{"formula": "tin nitride (Sn3N4)", "sg": "I-43d", "xc": "PET-OMAD-S+D3(BJ) (machine-learned potential)", "calculated Vickers hardness (empirical relation) [GPa]": 3.819, "experiment": "Sn3N4 (Fd-3m): Vickers hardness = 11 GPa (load 1 N)"}